{"formula": "AlCeSi2", "sg": "P-3m1, #164", "xc": "DFT (r2SCAN)", "remark": "the magnetic order is undecided", "maximum local magnetic moment [Bohr magnetons]": 0.90, "saturation magnetization [T]": 0.14, "magnitude of the spin polarization at the Fermi level [%]": 26, "energy of the lowest non-ferromagnetic order relative to the ferromagnetic state [meV per magnetic atom]": 0.0}
{"formula": "L10 CoNi", "sg": "P4/mmm", "lab value": "CoNi (alloy, Fm-3m): ordered moment 1.8 μB (for Co, neutron diffuse scattering); CoNi (Fm-3m): saturation moment per atom 1.2 μB (extrapolated to 0 K and infinite field, magnetic induction)", "xc": "DFT (r2SCAN)", "maximum local magnetic moment [Bohr magnetons]": 2.01, "saturation magnetization [T]": 1.42, "magnitude of the spin polarization at the Fermi level [%]": 57, "energy of the lowest non-ferromagnetic order relative to the ferromagnetic state [meV per magnetic atom]": 120}
{"formula": "Al2CeNi", "sg": "Cmcm, #63", "xc": "DFT (r2SCAN)", "remark": "the magnetic order is undecided", "maximum local magnetic moment [Bohr magnetons]": 0.91, "saturation magnetization [T]": 0.00, "magnitude of the spin polarization at the Fermi level [%]": 0.0, "energy of the lowest non-ferromagnetic order relative to the ferromagnetic state [meV per magnetic atom]": -2}
{"formula": "CaCeHg2", "sg": "Fm-3m, #225", "xc": "DFT (r2SCAN)", "maximum local magnetic moment [Bohr magnetons]": 1.04, "magnitude of the spin polarization at the Fermi level [%]": 0.0}